First-principles data

| compound | symmetry | method | shear modulus [GPa] | E-modulus [GPa] | transverse contraction ratio | density ρ [g/cm³] | hydrostatic bulk modulus [GPa] | universal anisotropic index | experiment |
|---|---|---|---|---|---|---|---|---|---|
| Cs2PtF6 | P-3m1 | r2SCAN | 11.8 | 30.5 | 0.30 | 5.67 | 24.1 | 0.53 | - |
| 4H-Ge | P63/mmc | r2SCAN | 55.3 | 132 | 0.19 | 5.29 | 71.3 | 0.13 | Ge (Fd-3m): shear modulus = 56.46 GPa, Young's modulus = 130.3 GPa (298 K, quasi-isotropic), Poisson's ratio = 0.279; Ge (diamond cubic, Fd-3m): bulk modulus = 77 GPa; Ge (α, Fd-3m): density = 5.32 g/cm³ |
| La5Ru | C2/m | r2SCAN | 14.5 | 36.3 | 0.25 | 6.64 | 22.3 | 2.0 | - |
| Ca3RuN3 | Cmcm | r2SCAN | 57.2 | 143 | 0.25 | 4.00 | 94.9 | 0.21 | - |
| Mn5Al8 | I-43m | r2SCAN | 71.8 | 175 | 0.22 | 4.41 | 105 | 0.01 | - |
| Mg4Ni2In3 | C2/m | r2SCAN | 32.4 | 83.3 | 0.29 | 5.41 | 62.6 | 1.0 | - |
| Sr3Ga2P4 | Pnnm | r2SCAN+rVV10 | 34.0 | 83.8 | 0.23 | 3.92 | 48.5 | 0.98 | Sr3Ga2P4 (monoclinic, C2/c): density = 3.931 g/cm³ (single crystal, 200 K, X-ray density) |
| ScCoRuSn | F-43m | r2SCAN | 91.4 | 226 | 0.24 | 8.63 | 143 | 0.05 | - |
| LaAuAs | P3m1 | r2SCAN | 46.4 | 118 | 0.27 | 9.45 | 83.9 | 0.60 | - |
| La3In7 | Cmmm | r2SCAN | 25.6 | 65.2 | 0.27 | 7.31 | 47.6 | 0.28 | - |
| Rh2PdSn4 | C2/m | r2SCAN | 42.1 | 111 | 0.32 | 9.17 | 97.4 | 1.1 | - |
| Ca3PtAl3 | C2/m | r2SCAN | 24.0 | 61.7 | 0.29 | 3.79 | 46.0 | 1.4 | - |
| CoSi2 | Cmce | r2SCAN | 119 | 297 | 0.25 | 5.21 | 198 | 0.07 | CoSi2 (Fm-3m): Young's modulus = 160 GPa, bulk modulus = 158 GPa (298 K, 660 A film on Si(100), from fitted C11 and C12, Brillouin scattering); CoSi2 (cubic, Fm-3m): density = 4.9 g/cm³ (298 K) |
| Nb4Ir3Pt | P2/m | r2SCAN | 111 | 292 | 0.32 | 14.9 | 265 | 1.1 | - |
| YCuTe2 | P2/m | r2SCAN+rVV10 | 22.8 | 59.4 | 0.30 | 6.16 | 50.1 | 1.4 | - |
| HfTi2Ga4 | I4/mmm | r2SCAN | 75.5 | 189 | 0.25 | 8.03 | 125 | 0.46 | - |